GW (G₀W₀@PBE) run on LaBi₂O₄Cl (P4/mmm) finished: calculated smallest valence-to-conduction band gap at the same k-point = 2.240 eV; vs observed: LaBi2O4Cl (P21/c): band gap = 2.79 eV (powder, optical absorption edge)
MACE-MPA-0 (machine-learned potential) run on MgSiO3 (Cm) finished: bulk elastic modulus = 81 GPa; vs observed: MgSiO3 (perovskite, Pnma): bulk modulus = 258 GPa (powder, static compression XRD)
PET-MAD-S 1.6 (machine-learned potential) run on Ga4Al2P5As (Cm), -1% biaxial strain in the (001) plane finished: V/N = 20.5 Å³ per atom
DFT (r2SCAN) run on PbTe, 2D form finished: electron affinity = 3.15 eV
hybrid DFT (HSE06) run on HfSSe, 2D form (remark: doubtful) finished: ionisation energy = 6.17 eV
DFT (r2SCAN) run on 3C-SiC (F4̄3m) finished: bulk elastic modulus = 227 GPa; vs observed: bulk modulus = 224 GPa (β (cubic))
PET-OMAD-S (machine-learned potential) run on GaAlPSb (Pmm2) finished: E_form = -0.24 eV atom⁻¹
DFT-PBEsol run on HfZrTi₂O₈ (C2/m) (remark: doubtful) finished: electron effective mass m* = 0.92 m_e
MACE-MPA-0 (machine-learned potential) run on Ti₄VCN₄ (Immm), -1.6% biaxial strain in the (001) plane finished: V/N = 9.2 Å³ per atom
DFT-PBEsol run on Ruddlesden-Popper Ba₂SnO₄, +3% biaxial strain in the (110) plane finished: calculated smallest valence-to-conduction band gap at the same k-point = 2.680 eV
revPBE run on SiGe (P63/mmc) finished: near-Fermi-level density of states (DOS, window half-width ≈ 0.2 eV) = 0.372 states/eV per atom, average band velocity magnitude at EF = 11.37 10⁵ m/s, structural energy difference relative to the P3m1 form = 326.1 meV per atom
DFT (LDA) run on TiSiO₄ (Cmmm), -3% biaxial strain in the (001) plane finished: lattice parameter a = 6.008 angstrom, lattice constant b = 6.055 angstrom, unit cell dimension c = 2.826 angstrom, density = 4.521 g/cm³, average nearest-neighbor distance = 1.786 angstrom, minimum first-shell coordination distance d_min of Si = 1.736 angstrom
GFN1-xTB (tight binding) run on GeSi₇ (P4̄3m), -1% uniaxial strain along [111] (remark: without LO-TO splitting) finished: highest phonon wavenumber at q = 0 (without LO–TO splitting) = 447 1/cm
LAK run on Mg₄VN₄ (P4̄3m), -1.2% biaxial strain in the (110) plane finished: magnetic moment per atom = 0.11 μB/atom
HSEsol run on ScGaS₃ (P3m1) finished: calculated smallest valence-to-conduction band gap at the same k-point = 2.270 eV
PET-OMat-S (machine-learned potential) run on RuIr (P6̄m2), +0.5% biaxial strain in the (10-10) plane finished: E(ε) − E(0) = 1.377 meV per atom, half-trace of the in-plane stress tensor (compression negative) = 3.055 GPa